Calculated properties

r²SCAN+D3(BJ) predicts that BaZnAgGe2 (I-4m2) has a density of states within about 0.2 eV of the Fermi level of 0.269 states/eV per atom.
GGA-PBEsol gives triclinic Zn₄Hf₃SnO₁₂ (P1̄) (remark: doubtful: the cell and its end members may not have kept one structure) an energy of mixing from ZnHfO3 and ZnSnO3 in the Pnma structure of -0.068 meV/atom.
SevenNet-0 (machine-learned potential) gives tetragonal TiTaNb₂Ge₂ (P4mm) an energy of formation of -0.40 eV per atom.
OFR2 predicts that fluorite-type PtSn₂ (+1% biaxial strain in the (111) plane) has a volume of 22.6 Å³ per atom. As measured, unstrained PtSn2 (Fm-3m) has a volume of 22.19 Å³/atom (diffraction).
PET-OMAD-S (machine-learned potential) predicts that Ag2Zn2In2TeSe5 (P1) has a bulk modulus of 52 GPa.
r²SCAN+SOC gives La4N2Se3 (C2/c) a theoretical band gap of 1.91 eV.
MS1 gives cubic Cs₂NaCdF₆ (Fm3̄m) (+1.2% biaxial strain in the (001) plane) a density of states within about 0.2 eV of the Fermi level of 0.879 states/eV per atom, an energy relative to the unstrained cell of 0.604 meV/atom and a mean in-plane stress, positive in tension of 0.680 GPa.
HSE gives tetragonal K₂AgNbO₄ (I4̄) (on the lattice of K2NaNbO4) a theoretical band gap of 3.84 eV.
r²SCAN predicts that tetragonal LaAgMo₂O₈ (I4̄) (at 15 GPa) has a lattice constant a of 5.182 Å, a lattice constant c of 10.88 Å, a density of 6.442 g/cm³, a mean distance to the nearest neighbour of 1.872 Å, a shortest distance from Ag to its first shell of neighbours of 2.375 Å and a longest distance from Ag to its first shell of neighbours of 2.429 Å.
GGA-PBEsol predicts that cubic LiMgHgAs (F4̄3m) has an energy of formation of -0.43 eV per atom.
GGA-PBEsol predicts that rhombohedral Ca₄N₂BrI (R3̄m) has a bulk modulus of 58 GPa.
HSE predicts that Zn4TaNbN6 (Cm) has a theoretical band gap of 3.40 eV.